DFT results

r²SCAN gives MnFe3Al2 (Cmmm) a maximum on-site magnetic moment of 3.11 μ_B, a μ<sub>0M</sub> of 1.57 T, a modulus of the electron spin polarization P(E<sub>F</sub>) of 18 % and an energy by which FM order is favored over the best competing order of 19 meV per magnetic atom. r²SCAN gives BIr<sub>6</sub>Zr<sub>2</sub> (Fm-3m, #225) a volume per atom of 14.6 A^3/atom. r2SCAN+rVV10 predicts that In2TeS2 (I41md) has a hydrogenic donor ionization energy E<sub>D</sub> of 51.7 meV, an effective donor Bohr radius a<sub>D</sub> of 17.0 Å and a static dielectric constant for point-charge screening of 8.3. HSE06 gives orthorhombic AgAlO<sub>2</sub> a computed E<sub>gap</sub> of 2.39 eV. When it is measured, the band gap is 2.8 eV (powder). r²SCAN gives Co<sub>5</sub>Fe<sub>2</sub>Ni<sub>5</sub> (Pmm2, #25) a crystallographic density D<sub>x</sub> of 8.95 g cm⁻³, a decomposition energy (negative if stable) of 26 meV per atom, an energy of cohesion of 4.75 eV atom⁻¹ and a D(E<sub>F</sub>) of 0.57 per eV per atom. r²SCAN predicts that Ca<sub>4</sub>PtZn<sub>3</sub> (Pmm2, #25) has a crystallographic density D<sub>x</sub> of 4.54 g cm⁻³, a decomposition energy (negative if stable) of 25 meV per atom, an energy of cohesion of 2.78 eV atom⁻¹ and a D(E<sub>F</sub>) of 0.66 per eV per atom. r²SCAN predicts that BGaPt<sub>3</sub> (R32, #155) has a bulk modulus K of 187 GPa. RPBE gives SmMn6Sn6(10-11) (No. 191) a RPBE E<sub>ad</sub>(CO) of -1.33 eV, a RPBE E<sub>ad</sub>(COOH) of -0.61 eV and a difference in adsorption energies ΔΔE_ads(CO − COOH) at the RPBE level of -0.71 eV. r²SCAN predicts that a (331)-oriented surface of GdRh<sub>2</sub> (Fd-3m, #227) has a surface energy per unit area of 1.83 J/m^2. diffusion Monte Carlo on cohesion (with LDA's fixed nodes) predicts that Mg<sub>2</sub>SSe (R-3m, #166) has an atomisation energy per atom calculated with diffusion QMC of 3.69 eV atom⁻¹. HSE06 gives AlCu<sub>2</sub>GaS<sub>4</sub> (I-4, #82) a computed minimum direct energy gap of 2.61 eV, a computed band gap in the presence of spin-orbit coupling of 2.60 eV, a crystallographic density D<sub>x</sub> of 3.88 g cm⁻³ and a decomposition energy (negative if stable) of 1 meV per atom. r²SCAN gives MoRh<sub>2</sub> (Cmcm, #63) a bulk modulus K of 292 GPa. r²SCAN predicts that CuRu<sub>63</sub> (Fmm2, #42) has a ΔE<sub>f</sub> of 0.02 eV atom⁻¹. HSE06 predicts that Ga8AsP7 (F-43m) has a computed E<sub>gap</sub> of 2.11 eV. HSE06 gives AlTeI (Pnnm) a computed minimum direct energy gap of 3.06 eV and a computed band gap in the presence of spin-orbit coupling of 2.90 eV. r²SCAN gives a (0001)-oriented surface of La<sub>4</sub>O<sub>12</sub>Ti<sub>3</sub> (R-3, #148) an E<sub>ad</sub> of H<sub>2</sub>O on a metal(loid) cation of -0.92 eV, an E<sub>ad</sub> of CO on a metal(loid) cation of -0.32 eV and a CO adsorption energy minus H<sub>2</sub>O adsorption energy on a metal/metalloid cation of 0.60 eV.